At the r2SCAN+rVV10 level, monoclinic NiMg2P2 (C2/m) shows an E_f of -0.56 eV/atom.
At the r2SCAN+rVV10 level, TaWS5 (P21/m) (no spin) shows a ρ of 6.45 g/cm^3, a cohesive energy (E_coh) of 5.50 eV/atom and an electronic density of states at the Fermi level N(EF) of 0.03 per eV per atom.
At the r²SCAN level, Ca2RuSbO7 (Imma) shows a maximal altermagnetic spin-splitting energy of 0.39 eV, a mean altermagnetic spin-splitting energy ⟨ΔE⟩ of 0.057 eV and an energy gain of the most stable altermagnetic configuration over the lowest non-altermagnetic one of 0.2 meV per magnetic atom.
According to r2SCAN+U, cubic Fe5AgO8 (P4_332) has a ρ of 5.51 g/cm^3 and a signed distance to the hull of all other phases (positive above) of 64 meV atom⁻¹.
According to r2SCAN+rVV10, monoclinic VSnPt2Se6 (Pm) has an E_f of -0.57 eV/atom.
At the r2SCAN+rVV10 level, orthorhombic V2NbLaSe5 (Cmcm) shows a net spin moment of 0.00 μB/atom.
According to r²SCAN, Hf5Nb3 (R-3m) has a net spin moment of 0.00 μB/atom.
At the r2SCAN+DMFT at 600 K with a fixed double counting level, L12 Fe3Ge (double counting: fixed, bands: r2scan, kelvin: 600) shows a magnetic-ion contribution to the states at the poorer edge of the DMFT gap (0 if there is no gap or a wide band sets it) of 0.00 %.
According to r²SCAN, triclinic Mo2BaO6 (P-1) has a maximum local moment m_max of 0.21 μB, a magnetization of 0.00 T, an unsigned degree of spin polarisation at EF of 0.00 % and a magnetic energy difference ΔE = E_other − EFM (lowest-energy other order) of -9 meV per magnetic atom.
According to r2SCAN+U, ScTiO3 (R-3) has a volume of 11.2 Å3/atom.
At the r²SCAN level, NbO2F (Im-3) shows a shear modulus μ of 18 GPa and a Young's modulus of 49 GPa.
According to PBEsol+DMFT at 600 K with a fixed double counting, paramagnetic, tetragonal FeGe2 (P4/mmm) (double counting: fixed, bands: pbesol, kelvin: 600) has a gap in the paramagnetic DMFT spectral function of 0.0 eV, a m*/m_band (DMFT) of 1.60, a Sommerfeld constant per formula unit calculated within DMFT of 7.1 mJ/(mol K²), a largest long-lived local moment along one axis in paramagnetic DMFT of 0.40 μB and a maximum DMFT instantaneous local moment √⟨m_z²⟩ of 1.71 μB. Experimentally, FeGe2 (I4/mcm) has a band gap of 0 eV (metallic, no gap).
According to HSE06, with r2SCAN's spin-orbit correction, tetragonal TiPb9O11 (P4) has a calculated band gap Eg in the photovoltaic cell of 2.29 eV.
At the r²SCAN level, Al6NbW2O9 (P-3) (no spin) shows a bulk elastic modulus of 238 GPa.
According to r2SCAN+DMFT at 600 K with J = 0.84 eV and a fixed double counting, paramagnetic, cubic SnNbMn2 (Fm-3m) (j: 0.84, double counting: fixed, bands: r2scan, kelvin: 600) has a gap in the paramagnetic DMFT spectral function of 0.0 eV, a largest long-lived local moment along one axis in paramagnetic DMFT of 1.75 μB and a maximum DMFT instantaneous local moment √⟨m_z²⟩ of 2.62 μB.
At the diffusion Monte Carlo on cohesion (with LDA's fixed nodes, against r2SCAN+rVV10) level, orthorhombic BeLiSbO4 (Pnma) shows a DMC correction to the cohesive energy of -0.11 eV/atom.
According to r2SCAN+rVV10, NaHgSb (F-43m) has a volume of 26.4 Å3/atom.
According to r²SCAN, orthorhombic Ir6MnW5 (Pmm2) has an E_f of -0.29 eV/atom.
According to r²SCAN, La2Re2O7 (Fd-3m) has an E_f of -2.57 eV/atom.
According to r²SCAN, triclinic HfIn2O5 (P1) has an E_f of -2.51 eV/atom.
At the r²SCAN level, GdCo (P63/mmc) shows a ρ of 8.40 g/cm^3, a signed distance to the hull of all other phases (positive above) of -5 meV atom⁻¹, a cohesive energy (E_coh) of 4.46 eV/atom and an electronic density of states at the Fermi level N(EF) of 0.47 per eV per atom.
According to r²SCAN, BaGa3SbO5 (Imma) has a net spin moment of 0.00 μB/atom.
At the r²SCAN level, TaWO4 (I41md) shows an E_f of -2.44 eV/atom.
At the r2SCAN+rVV10 level, monoclinic VSnO3F (P2_1) shows a calculated band gap Eg of 0.00 eV.